Task: estimate the DFT-r2SCAN result for GaAl2P3 (space group Cc).
Answer: calculated minimum direct band gap 2.25 eV

Q: What does DFT-HSE06 give for wurtzite cadmium telluride (space group #186)?
A: The calculated minimum direct band gap is 1.61 eV and the calculated band gap in the presence of spin-orbit coupling is 1.31 eV.
When CdTe (P63mc) is measured, the band gap is 1.47 eV (film, UV-Vis absorption).

Task: estimate the DFT-HSE06 result for DyBiSe3 (space group #62) (remark: 4f levels left out).
Answer: calculated minimum direct band gap 1.81 eV

Task: estimate the DFT-HSE06 result for Ba2Hf3O8 (space group #12).
Answer: calculated minimum direct band gap 5.77 eV and calculated band gap in the presence of spin-orbit coupling 5.70 eV